Benchmark for TbMn6Ge6 (P6/mmm)

Lattice constant c: calculated: GGA-PBE 8.135 Å | experiment: 8.169 Å
Lattice constant a: calculated: GGA-PBE 5.192 Å | experiment: 5.232 Å